{"compound": "ZnTi2O4", "space_group": "Fd-3m", "method": "GFN1-xTB (tight binding)", "volume [Å³ per atom]": 10}
{"compound": "alpha-CF4", "space_group": "C2/c", "method": "HSE06+D3", "remark": "doubtful: two programs disagree under rVV10", "volume [Å³ per atom]": 13, "lab value": "volume 13.32 Å³/atom (diffraction)"}
{"compound": "beta-tetrathiafulvalene (C6H4S4)", "method": "r2SCAN+rVV10", "volume [Å³ per atom]": 14, "lab value": "volume 14.46 Å³/atom (100 K, diffraction)"}
{"compound": "RePd5", "space_group": "Cmmm", "system": "(001)-plane biaxial strain: -2.4%", "method": "hybrid DFT (HSE06)", "volume [Å³ per atom]": 14}
{"compound": "Rh2MnIn", "space_group": "P4/mmm", "system": "parallel magnetic moments", "method": "optPBE-vdW", "volume [Å³ per atom]": 16}
{"compound": "Sc2InTe", "space_group": "R3m", "method": "DFT (r2SCAN)", "volume [Å³ per atom]": 26}
{"compound": "Y2C", "space_group": "R-3m", "method": "DFT (r2SCAN)", "volume [Å³ per atom]": 23, "lab value": "volume 22.71 Å³/atom (diffraction)"}
{"compound": "MnGe4S5", "space_group": "I4", "system": "spins alternating (101) planes", "method": "DFT-PBEsol", "volume [Å³ per atom]": 18}
{"compound": "MgCdZnS3", "space_group": "P63mc", "method": "BLYP", "volume [Å³ per atom]": 24}
{"compound": "LuAlH6", "space_group": "R-3m", "method": "DFT-PBEsol", "volume [Å³ per atom]": 8}
{"compound": "Sr2Ta2O7", "space_group": "Cmc21", "system": "+1% biaxial strain in the (001) plane", "method": "SevenNet-l3i5 (machine-learned potential)", "volume [Å³ per atom]": 15, "lab value": "unstrained Sr2Ta2O7 (Cmc21): volume 13.84 Å³/atom (diffraction)"}
{"compound": "BaMn2Ge2", "space_group": "I4/mmm", "system": "(001)-plane biaxial strain: +2%", "method": "DFT (LDA)", "volume [Å³ per atom]": 20}
{"compound": "Ag2CuAu9", "space_group": "C2/m", "system": "(100)-plane biaxial strain: -0.75%", "method": "DFT-PBEsol", "volume [Å³ per atom]": 16}
{"compound": "FePSe", "space_group": "P21/c", "method": "hybrid DFT (HSE06)", "volume [Å³ per atom]": 14}
{"compound": "RbK2P", "space_group": "P4/mmm", "system": "P4/mmm ordered phase, 67% dissimilar pairs", "method": "SevenNet-l3i5 (machine-learned potential)", "volume [Å³ per atom]": 37}
{"compound": "W8Al", "space_group": "Immm", "method": "DFT (r2SCAN)", "volume [Å³ per atom]": 16}